Q: What does HSEsol give for Ruddlesden-Popper Ba2ZrO4 [I4/mmm, no. 139] (uniaxially strained by +3% along [001], zero transverse strain)?
A: The calculated lowest direct band-gap energy E_dir is 4.806 eV and the optical transition energy (median) is 9.755 eV.

Q: What does v2-sregTM give for indium tantalate [P1, no. 1]?
A: The calculated lowest direct band-gap energy E_dir is 3.193 eV.

Task: estimate the r²SCAN result for BaSn3O4 [P-62c, no. 190].
Answer: calculated lowest direct band-gap energy E_dir 2.160 eV

Q: What does rev-vdW-DF2 give for W4S6TeSe [Pm, no. 6]?
A: The calculated lowest direct band-gap energy E_dir is 1.199 eV.

Q: What does HISS give for delafossite copper indium oxide (+4.5% shear deformation between [1-100] and [11-20])?
A: The calculated lowest direct band-gap energy E_dir is 3.663 eV, the strain energy per atom is 5.352 meV per atom and the shear stress is 2.824 GPa.

Task: estimate the HSE result for ordered Ti0.5Zr0.5O2 [C2/m, no. 12] (+3% uniaxial strain parallel to [001]).
Answer: calculated lowest direct band-gap energy E_dir 5.029 eV and optical transition energy (median) 8.720 eV
When unstrained Ti0.5Zr0.5O2 (alloy, Pbcn) is measured, the band gap is 3.65 eV (diffuse reflectance at room temperature).

Q: What does rev-vdW-DF2 give for La4PdO7 [C2/m, no. 12] (+1% uniaxial strain parallel to [001])?
A: The calculated lowest direct band-gap energy E_dir is 0.853 eV.

Task: estimate the HSE result for tin(II) oxalate [C2/c, no. 15].
Answer: calculated lowest direct band-gap energy E_dir 3.754 eV

Q: What does SCAN give for potassium cyanide [R3m, no. 160]?
A: The calculated lowest direct band-gap energy E_dir is 6.107 eV.

Q: What does r2SCAN50 give for CsPH [C2/m, no. 12]?
A: The calculated lowest direct band-gap energy E_dir is 3.566 eV.

Q: What does PBEsol+SOC give for In2Al2STe3 [P3m1] (on the lattice of In2Ga2STe3)?
A: The calculated lowest direct band-gap energy E_dir is 0.345 eV.

Task: estimate the B3PW91 result for YScCu2O4 [P-3m1] (-3.6% biaxial strain in the (0001) plane).
Answer: calculated lowest direct band-gap energy E_dir 4.166 eV

Q: What does r²SCAN give for Y2SiMoO8 [I-4, no. 82]?
A: The calculated lowest direct band-gap energy E_dir is 2.756 eV.

Task: estimate the vdW-DF result for AuZnI3 [C2/m, no. 12] (remark: doubtful: the cell's symmetry or starting geometry may have kept it from a lower structure).
Answer: calculated lowest direct band-gap energy E_dir 1.050 eV

Q: What does GW (G₀W₀@r2SCAN) give for Ca2Zn4S5Te [P3, no. 143]?
A: The calculated lowest direct band-gap energy E_dir is 3.349 eV.

Task: estimate the DFT-LDA result for NaSrHgBi [F-43m, no. 216] ((001) plane strained biaxially by -1.5%).
Answer: calculated lowest direct band-gap energy E_dir 0.300 eV